Computed values

## ZnTeO4 (space group I41md)
r2SCAN+rVV10 results
magnetic moment per atom: 0.00 μB per atom

## Y3Au3Sb4 (space group I-43d)
DFT-HSE06 results
calculated energy gap: 0.97 eV

## SiB39P40 (space group P-4)
r2SCAN+rVV10 results
magnetic moment per atom: 0.00 μB per atom

## CrB-type HfAl(111) surface
DFT-r2SCAN results
WF: 4.27 eV

## BaLa2GeS2 (space group P-3m1)
r2SCAN+rVV10 results
magnetic moment per atom: 0.00 μB per atom

## Mg4Ta6GeC8 (space group P2/m)
DFT-r2SCAN results
cell volume per atom: 13.2 Å³ per atom

## PbZrO4 (space group P2/c)
DFT-r2SCAN results
E_form: -2.32 eV atom⁻¹

## YMo3O6 (space group P-1)
DFT-r2SCAN results
cell volume per atom: 12.2 Å³ per atom

## Cd21Se22S (space group P-1)
DFT-HSE06 results
density ρ: 6.62 g/cc
energy relative to competing phases: 181 meV/atom

## Sb4Te3(0001) surface (space group R-3m)
r2SCAN+D4 results
WF: 4.40 eV

## Al3BC(20-21) surface (space group P6_3/mmc)
DFT-r2SCAN results
remark: may be polar
E_surf: 1.98 J m-2

## Mg2Ta2Ru3 (space group I4/mmm)
DFT-r2SCAN results
density ρ: 10.33 g/cc
energy relative to competing phases: -12 meV/atom
atomisation energy per atom: 5.88 eV atom⁻¹
N(EF): 0.09 per eV per atom

## KVCl3 (space group P6_3/mmc)
r2SCAN+rVV10 results
density ρ: 2.72 g/cc
atomisation energy per atom: 3.96 eV atom⁻¹

## Na3C26(BH4)2 (space group P3)
r2SCAN+rVV10 results
cell volume per atom: 9.5 Å³ per atom

## rutile HfO2 (space group P4_2/mnm), He interstitial (He_i)
DFT-r2SCAN results
change in total magnetization of the cell upon insertion of one He atom: 0.00 Bohr magnetons

## BaSr2RhBO2N (space group P4/nmm), (001) surface
r2SCAN+rVV10 results
WF: 1.50 eV

## Mg2NiRh (space group Fm-3m)
DFT-r2SCAN results
density ρ: 6.15 g/cc
energy relative to competing phases: 21 meV/atom
atomisation energy per atom: 3.70 eV atom⁻¹
N(EF): 0.43 per eV per atom

## YZr12C8O8 (space group R-3m)
DFT-r2SCAN results
E_form: -2.10 eV atom⁻¹

## CoSbSe (space group P2_13)
DFT-HSE06 results
calculated energy gap: 1.20 eV

## Sc2W3O12 (space group Pbcn)
DFT-r2SCAN results
cell volume per atom: 18.4 Å³ per atom
lab value: volume = 18.18 Å³/atom (200 K, diffraction)

## (NO2)8(PBrF5)(PF6)7 (space group Amm2)
HSE06+D3 results
E_form: -1.85 eV atom⁻¹

## CsCuCl2 (space group I4/mcm)
derived from HSE06, and from the study of self-trapping (r2SCAN, with the carrier's self-interaction removed), with any spin-orbit correction results
calculated separation of the self-trapped hole level from the CBM (any SOC correction included in the gap): 2.83 eV

## Cu2Nb2Se3S (space group P21/m)
r2SCAN+rVV10 results
E_form: -0.71 eV atom⁻¹

## Rb2BeZnP2 (space group Pmma)
DFT-HSE06 results
calculated minimum direct band gap: 1.29 eV
calculated energy gap including spin-orbit interaction: 1.29 eV

## Be2PoTe (space group P3m1)
r2SCAN+rVV10 results
bulk elastic modulus: 56 GPa

## LaScS3 (space group Pnma), Mg-on-Sc substitution (Mg_Sc)
the study of a defect in DD-RSH-CAM (with r2SCAN's lattice and size correction) results
DD-RSH-CAM donor ionization energy: 2.78 eV
DD-RSH-CAM acceptor transition level of the defect relative to the valence band maximum: 0.45 eV
depth of the deepest CTL from the closest band edge (DD-RSH-CAM functional): 0.45 eV

## Lu3Ru4Ge13 (space group Pm-3n)
DFT-PBEsol results
E_form: -0.45 eV atom⁻¹

## K2CuAl13Te20 (space group P1)
r2SCAN+rVV10 results
E_form: -0.59 eV atom⁻¹

## ordered Hf0.75Zr0.25C (space group Cmmm), isolated Cu solute atom
DFT-r2SCAN results
solution enthalpy ΔH_sol of copper: 2.49 eV
dissolution energy of copper at saturation: 2.52 eV
volume change per Cu solute atom: 10.0 Å³
solution enthalpy difference (at saturation minus from the element): 0.03 eV

## CaMg2N2 (space group P-3m1)
r2SCAN+U ΔSCF, scaled to measurement results
estimated position of the lowest-energy 4f–5d absorption of trivalent cerium: 1.90 eV

## Mg2TiO4 (space group Pnma), ion: H, by: interstitial, directions: 1
a learned potential (on structures that it relaxed and DFT didn't) results
MLIP migration barrier of interstitial H along the lowest-energy path: 0.64 eV

## Te3SO12 (space group P2_1)
r2SCAN+D4 results
shear modulus of elasticity: 58 GPa
Young's modulus: 131 GPa